Simulation summary

At the GGA-PBEsol level, GaPtAg6 in P4/mmm shows an electronic density of states near the Fermi level (within about 0.4 eV) of 0.301 states/eV per atom and an E_mix (ref. PtAg3 and GaAg3, both Pm-3m) of -15.82 meV atom⁻¹.
At the GGA-PBEsol level, Li substituting for Pd (next to 8 Pd and 4 Ta) in TaPd7 in C2/m (1 in 28) shows an electronic density of states near the Fermi level (within about 0.4 eV) of 0.535 states/eV per atom.
According to optB86b-vdW, Ag2GaSe4Sn in I-4 has an electronic density of states near the Fermi level (within about 0.4 eV) of 0.308 states/eV per atom.
According to optB88-vdW, ordered Hf0.5Zr0.5S1.5Te0.5 in P-3m1 has an electronic density of states near the Fermi level (within about 0.4 eV) of 0.277 states/eV per atom.
At the optB86b-vdW level, HfPd6Sc in P4/mmm (remark: doubtful: the average over energy may be far from the value at the Fermi level itself, and can even change the other way) shows an electronic density of states near the Fermi level (within about 0.4 eV) of 0.373 states/eV per atom.
According to GGA-PBEsol, Ta5Nb3C8 in R-3m has an electronic density of states near the Fermi level (within about 0.4 eV) of 0.333 states/eV per atom.
As measured, NiFe (alloy, Fm-3m) has an ordered moment of 2.6 μB (for Fe, neutron diffuse scattering). According to GGA-PBEsol, L10 NiFe in P4/mmm has an electronic density of states near the Fermi level (within about 0.4 eV) of 0.839 states/eV per atom, a near-E_F spin polarization of -20.41 % and a maximum local spin moment of 2.574 Bohr magnetons.
At the vdW-DF-cx level, As substituting for Se (site 3 of 4) in Hf3TiSe8 in P2/m (6.25% As) shows an electronic density of states near the Fermi level (within about 0.4 eV) of 0.225 states/eV per atom.
At the r²SCAN+D3(BJ) level, AlCa5Zn2 in Fmmm shows an electronic density of states near the Fermi level (within about 0.4 eV) of 0.758 states/eV per atom.
At the GGA-PBEsol level, C3NbSiW in Cm shows an electronic density of states near the Fermi level (within about 0.4 eV) of 0.412 states/eV per atom.
Experiment gives Ge (Fd-3m) a shear modulus of 55 GPa (polycrystal, 298 K), a Young's modulus of 128 GPa, a C11 of 131.5 GPa (298 K), a C12 of 48.3 GPa (single crystal, 298 K) and a C44 of 67 GPa (cubic, single crystal, 298 K, adiabatic). At the GFN1-xTB (tight binding) level, diamond-cubic Ge in Fd-3m shows an electronic density of states near the Fermi level (within about 0.4 eV) of 0.060 states/eV per atom, a shear modulus (VRH average) of 33.24 GPa, an isotropic Young's modulus in the Voigt–Reuss–Hill (VRH) scheme of 86.00 GPa, a single-crystal elastic constant C11 of 104.4 GPa, a single-crystal elastic constant C12 of 51.98 GPa and a single-crystal elastic constant C44 of 38.97 GPa.
According to MS-B86bl, GeLa4Sb in P21/m has an electronic density of states near the Fermi level (within about 0.4 eV) of 1.117 states/eV per atom.
According to HSE, Al incorporated on the Si sublattice (site 2 of 3) in Ir3RuSi4Y2 in C222 (1-in-12 replacement) has an electronic density of states near the Fermi level (within about 0.4 eV) of 0.389 states/eV per atom.
At the HSE level, C6Ta2WZr3 in P1 shows an electronic density of states near the Fermi level (within about 0.4 eV) of 0.249 states/eV per atom.
According to MS0, the neutral Zn self-interstitial in La2Pd3Zn6 in P31m (33-atom host supercell) has an electronic density of states near the Fermi level (within about 0.4 eV) of 0.450 states/eV per atom.
At the SG4 level, a neutral Pd vacancy (12-fold site) in Pd4Sn in Fdd2 (30-atom cell) shows an electronic density of states near the Fermi level (within about 0.4 eV) of 0.638 states/eV per atom.
According to HSE, a neutral H interstitial in Ga5HfIr6 in Immm (24-atom host supercell) has an electronic density of states near the Fermi level (within about 0.4 eV) of 0.195 states/eV per atom.
According to r²SCAN, AsGe11Nb12Sc8 in Imm2 has an electronic density of states near the Fermi level (within about 0.4 eV) of 0.498 states/eV per atom.
According to r²SCAN, Sn incorporated on the Ta sublattice in 2H-S2Ta (1-in-8 replacement) (remark: doubtful: the cells may differ in a second way, such as a distortion that only some of them made, so their differences needn't come from the stated change) has an electronic density of states near the Fermi level (within about 0.4 eV) of 0.457 states/eV per atom.
At the rMS-RPBEl level, Pt incorporated on the In sublattice in rock-salt InP (1-in-16 replacement) shows an electronic density of states near the Fermi level (within about 0.4 eV) of 0.424 states/eV per atom.
At the rMS-RPBEl level, a neutral La vacancy (site 2 of 2) in AlLaZn in Imm2 (24-atom host supercell) (remark: doubtful: the average over energy may be far from the value at the Fermi level itself, and can even change the other way) shows an electronic density of states near the Fermi level (within about 0.4 eV) of 0.551 states/eV per atom.
At the r²SCAN+SOC level, Ir2Lu5 in C2/c shows an electronic density of states near the Fermi level (within about 0.4 eV) of 0.781 states/eV per atom.
At the GGA-PBEsol level, Mn2Sn3O8 in C2/m shows an electronic density of states near the Fermi level (within about 0.4 eV) of 0.077 states/eV per atom, a near-E_F spin polarization of 87.71 %, a shear modulus (VRH average) of 35.93 GPa, an isotropic Young's modulus in the Voigt–Reuss–Hill (VRH) scheme of 98.40 GPa, a maximum local spin moment of 4.146 Bohr magnetons and a Hill-averaged Poisson ratio of 0.369.
At the SCAN+rVV10 level, FePdPt5 in Cm shows an electronic density of states near the Fermi level (within about 0.4 eV) of 0.973 states/eV per atom, a near-E_F spin polarization of -14.02 % and a maximum local spin moment of 3.397 Bohr magnetons.